MnBiSe2Br (#62) | r²SCAN (remark: not the ground state) | formation energy per atom -0.82 eV atom⁻¹
Mg3Y3RhCuZn (P3) | optB88-vdW | density of states N(E) averaged over approximately EF ± 0.4 eV 0.788 states/eV per atom
Ag2GeTe3 (#36), (110) face, 19.8 Å film | HSE | CBM depth below vacuum 4.42 eV
Rh2Au3Zn4 (#164), (11-20) face, 8.6 Å film | r2SCAN+SOC | density of states N(E) averaged over approximately EF ± 0.2 eV 0.334 states/eV per atom
Y3Sc5C2N2S4 (#8) | HSE | average volume per atom 16.0 Å3/atom
ScBi2InO6 (#146), Pb incorporated on the Bi sublattice (site 2 of 2), 1 in 8 | mTASK | total magnetic moment per cell 1 μ_B | maximum atom-resolved spin moment 0.211 μ_B
NaBaTa2O6 (#65), neutral Na on the Ta site, 30-atom cell | GGA-PBEsol | density of states N(E) averaged over approximately EF ± 0.4 eV 0.520 states/eV per atom
calcium fluoride (#225), (311) face, 8.2 Å film | SG4 | valence band maximum below the vacuum level 6.85 eV [expt.: CaF2 (Fm-3m): ionisation energy 11.96 eV (printed as work function, Fermi energy plus half the gap)]
CdZnSe2 (#160) | HSE | theoretical minimum direct band gap 1.690 eV [expt.: CdZnSe2 (alloy, F-43m): band gap 2.1 eV (experimental value quoted from Adachi's 2009 compilation)]
Mg3Sc2SiO8 (#8), Bi incorporated on the Mg sublattice (site 1 of 3), 1 in 6 | MS-B86bl (remark: doubtful: it includes the strain energy of another functional's geometry) | substitution energy 6.10 eV
YbAl2Si2 (#164) | PET-OMat-S (machine-learned potential) (remark: doubtful: it relaxed to a cell whose proportions differ from the given one's by over 8%) | formation energy per atom -0.34 eV atom⁻¹
Ti9VSi6 (#149), neutral interstitial O atom, 32-atom cell | OFR2 | density of states N(E) averaged over approximately EF ± 0.4 eV 0.630 states/eV per atom
Sc2InN3 (#47), Cd incorporated on the In sublattice, 1 in 4 | rev-vdW-DF2 (remark: doubtful: it includes the strain energy of another functional's geometry) | substitution energy 1.38 eV
InNiGe (#216) | GGA-PBEsol | lowest zone-center optical phonon frequency (negative if imaginary) 150.2 cm-1
Sc2SbS (#160), (11-20) face, 5.6 Å film | HSEsol (remark: doubtful: it includes the strain energy of another functional's geometry) | surface energy per unit area 1.09 J m⁻²
Hf3VAl2C2 (#156), (11-20) face, 4.7 Å film | r²SCAN | density of states N(E) averaged over approximately EF ± 0.2 eV 0.719 states/eV per atom